{"formula": "Al2Ga2InSb5", "sg": "Imm2", "xc": "MACE-MPA-0 (machine-learned potential)", "volume per atom [A^3/atom]": 31}
{"formula": "wurtzite GaN", "sg": "P63mc", "case": "+3% biaxial strain in the (11-20) plane", "observed": "unstrained GaN (P63mc): volume 11.52 Å³/atom (diffraction)", "xc": "Stillinger-Weber (force field)", "volume per atom [A^3/atom]": 12}
{"formula": "Ba", "sg": "P63/mmc", "observed": "Ba (Im-3m): volume 62.50 Å³/atom (5 K, diffraction)", "xc": "GGA-PBE", "volume per atom [A^3/atom]": 66}
{"formula": "GaCuO2", "sg": "Cmc21", "case": "at 2.5 GPa", "observed": "GaCuO2 (R-3m) at ambient pressure: volume 11.32 Å³/atom (diffraction)", "xc": "revTPSS", "volume per atom [A^3/atom]": 11}
{"formula": "InAg5", "sg": "Pmm2", "xc": "PET-OMat-S (machine-learned potential)", "volume per atom [A^3/atom]": 19}
{"formula": "VTe", "sg": "Cmcm", "observed": "VTe (P63/mmc): volume 20.61 Å³/atom (diffraction)", "xc": "PET-OMat-S (machine-learned potential)", "remark": "doubtful: it relaxed to a cell whose proportions differ from the given one's by over 8%", "volume per atom [A^3/atom]": 22}
{"formula": "RuNb", "sg": "P4/mmm", "observed": "volume 15.88 Å³/atom (diffraction)", "xc": "GGA-PBEsol", "volume per atom [A^3/atom]": 15}
{"formula": "Hf2TiSnS8", "sg": "Cm", "case": "+1.5% biaxial strain in the (100) plane", "xc": "PBE+D3(BJ)", "volume per atom [A^3/atom]": 22}
{"formula": "TiMoN2", "sg": "P-6", "case": "+4.5% biaxial strain in the (0001) plane", "xc": "PET-OMat-S (machine-learned potential)", "volume per atom [A^3/atom]": 11}
{"formula": "Pb2CaI6", "sg": "P3m1", "case": "+0.75% biaxial strain in the (0001) plane", "xc": "PBE+D3(BJ)", "volume per atom [A^3/atom]": 41}
{"formula": "corundum-type Ti2O3", "case": "+0.5% uniaxial strain along [11-20]", "observed": "unstrained Ti2O3 (R-3c): volume 10.44 Å³/atom (diffraction)", "xc": "GGA-PBE", "volume per atom [A^3/atom]": 11}
{"formula": "Li2Ga2Se3Te", "sg": "R3m", "xc": "PBE+D3(BJ)", "volume per atom [A^3/atom]": 22}
{"formula": "SnHfSr2O6", "sg": "P4/m", "xc": "MACE-MPA-0 (machine-learned potential)", "volume per atom [A^3/atom]": 14}
{"formula": "B1 YSe", "case": "-2.4% biaxial strain in the (001) plane", "observed": "unstrained YSe (Fm-3m): volume 23.76 Å³/atom (diffraction)", "xc": "MACE-MPA-0 (machine-learned potential)", "volume per atom [A^3/atom]": 23}
{"formula": "Al2InSb3", "sg": "P3m1", "xc": "GGA-PBEsol", "volume per atom [A^3/atom]": 31}
{"formula": "SnSb2Se2Te2", "sg": "R-3m", "case": "+0.8% biaxial strain in the (0001) plane", "xc": "r²SCAN", "volume per atom [A^3/atom]": 29}
{"formula": "ZnMgO2", "sg": "Pmn21", "case": "+2% uniaxial strain along [010]", "xc": "GGA-PBE", "volume per atom [A^3/atom]": 13}
{"formula": "AlBNSb", "sg": "R3m", "xc": "PET-OMat-S (machine-learned potential)", "volume per atom [A^3/atom]": 15}
{"formula": "Mg3PAs", "sg": "Pmm2", "case": "+1.5% biaxial strain in the (010) plane", "xc": "LDA", "volume per atom [A^3/atom]": 23}
{"formula": "MoCrSb4", "sg": "P2", "case": "-1% biaxial strain in the (010) plane", "xc": "GGA-PBE", "volume per atom [A^3/atom]": 23}
{"formula": "ZnCl2", "sg": "Pnnm", "observed": "ZnCl2 (P21/c): volume 25.10 Å³/atom (diffraction)", "xc": "PET-MAD-S 1.6 (machine-learned potential)", "volume per atom [A^3/atom]": 21}
{"formula": "OsMg2H6", "sg": "Fm-3m", "case": "+1% biaxial strain in the (111) plane", "xc": "SevenNet-0 (machine-learned potential)", "volume per atom [A^3/atom]": 8}
{"formula": "CsBr2F", "sg": "P4/mmm", "xc": "GGA-PBEsol", "volume per atom [A^3/atom]": 33}
{"formula": "Sn2GeSi", "sg": "P-4m2", "case": "+1% biaxial strain in the (001) plane", "xc": "GGA-PBEsol", "volume per atom [A^3/atom]": 28}